Calculated properties

| crystal | symmetry | case | theory | remark | highest zone-center phonon [cm-1] | experiment |
|---|---|---|---|---|---|---|
| ε-Ti2N | P42/mnm | -1.5% uniaxial strain along [110] | PET-OMat-S (machine-learned potential) | without LO-TO splitting | 646 | - |
| Ta₂Zr₂Ru | I4/mmm | - | PBEsol | without LO-TO splitting | 197 | - |
| Y₅InN₆ | P2/m | +0.8% biaxial strain parallel to (010) | r²SCAN | without LO-TO splitting | 573 | - |
| AlN (aluminium nitride) | - | -1.2% biaxial strain parallel to (101̄0) | PBEsol | without LO-TO splitting | 729 | AlN (F-43m): highest zone-centre phonon 646 cm⁻¹ (film, infrared spectroscopic ellipsometry) |
| ScSnSbTe₄ | R3m | uniaxial [0001] strain of -2% | r2SCAN+rVV10 | without LO-TO splitting | 229 | - |
| CoSi₂ (cobalt disilicide) | P4/mmm | - | r²SCAN | without LO-TO splitting | 517 | - |
| SrPdF₆ | Fm3̄m | - | PBEsol | without LO-TO splitting | 610 | - |
| Rh3Cd2Sb | P-3m1 | on the lattice of Rh3Zn2Sb | PBEsol | without LO-TO splitting | 255 | - |